According to HSE06@PBE, a two-dimensional (2D) nanosheet of hexagonal ordered InTe₀.₅Se₀.₅ (P6₃mc, hexagonal) (2 layers thick) has a computed band gap of 1.39 eV.
According to rSCAN, the monoclinic ordered Cd₀.₇₅Zn₀.₂₅Se₀.₅Te₀.₅ (010) surface (Cm, monoclinic) (11.1 Å slab) has an electron affinity of 4.12 eV.
At the PBEsol level, monoclinic PbSi₅Ge₃C₃ (Cm, monoclinic) shows a volume of 16.6 Å³/atom.
At the PET-MAD-S 1.6 (machine-learned potential) level, the R8 Ge (101̄0) surface (H-terminated 3.6 Å slab) shows a surface energy relative to the bulk and H2 molecules of 0.324 J/m².
According to HSE06, a two-dimensional (2D) nanosheet of 3R-MoSSe (2 layers thick) has a computed smallest direct gap of 1.685 eV.
At the LAK level, defect chalcopyrite CdAl2Se4 (I-4) shows a formation energy of -0.96 eV/atom.
According to SevenNet-l3i5+D3(BJ) (machine-learned potential), a neutral Mg-on-Sn antisite (site 1 of 2) in MgSn2O3 (P21/m) (24-atom cell, from the pure elements) has a formation energy of -1.82 eV.
At the PBE level, the orthorhombic Ta₂VC₃ (010) surface (Immm, orthorhombic) (4.4 Å slab) (remark: doubtful: it includes the strain energy of another functional's geometry) shows a surface energy of 1.64 J/m2.
According to PBEsol, quaternary Heusler MnFeCoSi has a density of states within about 0.4 eV of the Fermi level of 0.921 states/eV per atom, a spin polarisation near the Fermi level of 25.09 % and a largest spin moment on one atom of 2.377 μB. When it is measured, the ordered moment is 2.22 μB (polycrystal, for Mn, 295 K, XMCD sum rules).
At the r2SCAN level, germanium-site aluminum (AlGe) in α-PbO2-type GeO₂ (sublattice concentration 1/8) shows a net spin moment of the cell of 1 μB and a largest spin moment on one atom of 0.107 μB.
According to PBEsol, SrPbNiWO6 (F-43m) (remark: doubtful) has a hole mass (harmonic mean over directions) of 0.711 m_e.
At the PBEsol level, the tetragonal Ru₂CoPtAl₄ (110) surface (P4/mmm, tetragonal) (6.3 Å slab) shows a surface energy of 2.21 J/m2.